DFT results

crystal; symmetry; system; method; remark; result; experimental value
CsRb₂At₃; P3̄m1; +0.5% biaxial strain in the (0001) plane; r2SCAN; without LO-TO splitting; highest optical phonon frequency at Γ 80 cm^-1; -
Cu₂NiSiSe₄; Fmm2; -; LDA; -; "D(E) averaged from about 0.4 eV below to about 0.4 eV above EF 0.645 states/eV per atom; largest on-site spin moment 0.000 μ_B"; -
Ba₂AuN; R3m; -; PET-MAD-S 1.6 (machine-learned potential); without LO-TO splitting; highest optical phonon frequency at Γ 328 cm^-1; -
Cu3Au-type Mn₃Ge; -; -2.4% uniaxial strain along [001]; WC; -; "D(E) averaged from about 0.2 eV below to about 0.2 eV above EF 1.221 states/eV per atom; mean magnitude of the group velocity on the Fermi surface 1.384 10⁵ m/s; spin polarisation of the electronic states near the Fermi level -39.52 %; largest on-site spin moment 2.297 μ_B"; unstrained Mn3Ge (Pm-3m): ordered moment 0.87 μB (powder, for Mn, saturation magnetisation per Mn)